| Formula | Space group | Case | Method | Result | lab value |
|---|---|---|---|---|---|
| NbW2Si6 | C222 | - | PET-MAD-S 1.6 (machine-learned potential) | shear modulus (Hill average) 149.9 GPa; Young's modulus (Hill average) 355.6 GPa | - |
| cubic HfO2 | Fm-3m | - | r2SCAN+rVV10 | elastic constant C44 76.41 GPa; Poisson's ratio (Hill average) 0.306; longitudinal speed of sound in a polycrystal 6.392 km/s; transverse speed of sound in a polycrystal 3.378 km/s; elastic Debye temperature 512.3 K | HfO2 (P21/c): Debye temperature 484 K (polycrystal, from elastic constants, from sonic-resonance elastic moduli); HfO2 (phase not stated): Poisson's ratio 0.25 (bulk value) |
| monoclinic NbCl<sub>4</sub> | No. 12 | 2 GPa | optB88-vdW | volume 22.7 Å³ per atom | NbCl4 (C2/m) at ambient pressure: volume 24.57 Å³/atom (diffraction) |
| tetragonal HgCd<sub>4</sub>S<sub>5</sub> | No. 82 | - | PBE | theoretical band gap 0.81 eV | - |
| trigonal Bi<sub>4</sub>CdTe<sub>7</sub> | No. 164 | - | rev-vdW-DF2 | elastic constant C33 39.59 GPa; elastic constant C44 20.44 GPa | - |
| trigonal HfZr<sub>2</sub>O<sub>6</sub> | No. 164 | 5 GPa | PBE | volume 10.9 Å³ per atom | - |
| In$_{2}$GaAlO$_{6}$ (indium gallium aluminum oxide) | Cm, No. 8 | -3.6% isotropic strain within the (100) plane | SevenNet-l3i5 (machine-learned potential) | energy relative to the unstrained cell 18.04 meV/atom; mean in-plane stress, positive in tension -6.661 GPa | - |
| tetragonal SnSi<sub>2</sub>Ge<sub>3</sub> | No. 119 | - | PET-OMat-S (machine-learned potential) | shear modulus (Hill average) 38.65 GPa; Young's modulus (Hill average) 95.37 GPa; elastic constant C11 116.6 GPa; elastic constant C12 21.79 GPa; elastic constant C13 41.25 GPa; elastic constant C33 95.72 GPa | - |
| orthorhombic TaBiPb<sub>2</sub>O<sub>6</sub> | No. 38 | +1.6% (001) biaxial strain | HSE06@PBE | theoretical band gap 2.76 eV | - |
| trigonal Cd<sub>4</sub>S<sub>3</sub>Se | No. 156 | -0.5% (0001) biaxial strain | PBE | volume 26.9 Å³ per atom | - |
| cubic Mo | No. 229 | - | PBEsol | bulk modulus 281 GPa | bulk modulus 262 GPa (bcc, 298 K, from elastic constants) |
| trigonal Ga<sub>2</sub>NP | No. 156 | - | PBE | formation energy -0.18 eV per atom | - |